First-principles data

crystal; space group; case; functional; cell volume per atom [Å^3/atom]; lab value
tetragonal Sr₂ZnS₂F₂; P4̄m2, tetragonal; -; mBEEF; 19.6; -
rhombohedral SrNi₂Si; R3̄m, rhombohedral; -; r2SCAN+rVV10; 18.1; -
orthorhombic Be₂Zn₂STe₃; Pmm2, orthorhombic; -; MS-PBEl; 23.5; -
A15 Fe; Pm-3n; -; r²SCAN; 12.0; Fe (Im-3m): volume 11.84 Å³/atom (diffraction)
rhombohedral ZnCd₃STe₃; R3m, rhombohedral; -; r²SCAN; 31.0; -
L12 TiPd₃; Pm3̄m, cubic; uniaxially strained by +3% along [111]; OFR2; 14.8; unstrained TiPd3 (Pm-3m): volume 13.94 Å³/atom (diffraction)
monoclinic SnGe₃Se₄; Pm, monoclinic; -; r2SCAN+rVV10; 24.5; -
trigonal HgB₂C₈As₈; P3̄m1, trigonal; -; rVV10; 26.3; -
rhombohedral Hf₂CdC; R3m, rhombohedral; -; HSE03; 17.8; -
trigonal MoTi₂SiC₄; P3m1, trigonal; -; TM; 12.3; -
orthorhombic MoBiAs; Cmc2₁, orthorhombic; -; r2SCAN+rVV10; 20.7; -
BeCdGe2As4; I-4; -; HISS; 22.1; -